GeGaSbSe (space group P3m1)
functional: BEEF-vdW
atomic volume: 30.3 A^3/atom

HfLi3CuZn (space group R3m)
functional: PET-OMat-S (machine-learned potential)
atomic volume: 14.7 A^3/atom

Cd2SSe (space group P63mc)
functional: PET-OMAD-S (machine-learned potential)
atomic volume: 26.4 A^3/atom

AgCuCdSnS4 (space group #82)
functional: PET-MAD-S 1.6+D3(BJ) (machine-learned potential)
atomic volume: 22.4 A^3/atom

Ca3Sn2PbTe6 (space group C2/m)
functional: r2SCAN
atomic volume: 33.0 A^3/atom

NbMoN (space group #129), +2% (001) biaxial strain
functional: MACE-MPA-0 (machine-learned potential)
atomic volume: 12.7 A^3/atom

HfTiS4 (space group P-3m1), +1.2% biaxial strain in the (0001) plane
functional: r2SCAN+rVV10
atomic volume: 21.2 A^3/atom

MgCd3O4 (space group #65)
functional: r2SCAN
atomic volume: 12.3 A^3/atom

BaPt3 (space group #166), uniaxial [11-20] strain of -4.5%
functional: MACE-MPA-0 (machine-learned potential)
atomic volume: 24.5 A^3/atom

RbC2N2Br (space group #12)
functional: PBEsol
atomic volume: 28.5 A^3/atom

Zr3Au (space group #123)
functional: MS2
atomic volume: 21.2 A^3/atom
experimental value: Zr3Au (Pm-3n): volume 20.64 Å³/atom (diffraction)

In3NbO4 (space group #44)
functional: MACE-MPA-0 (machine-learned potential)
atomic volume: 19.4 A^3/atom

Ti3Co2Ir3 (space group #189), uniaxial [0001] strain of -3.6%
functional: HSE06
atomic volume: 13.2 A^3/atom

MgVO3 (space group #63), uniaxial [001] strain of -3%
functional: PET-OMat-S+D3(BJ) (machine-learned potential)
atomic volume: 14.0 A^3/atom
experimental value: unstrained MgVO3 (Cmmm): volume 13.88 Å³/atom (diffraction)

CaMnCr4Se8 (space group F-43m), -0.5% uniaxial strain along [111]
functional: PET-OMat-S (machine-learned potential)
atomic volume: 23.1 A^3/atom

ScSbO4 (space group #14)
functional: PBEsol
atomic volume: 11.9 A^3/atom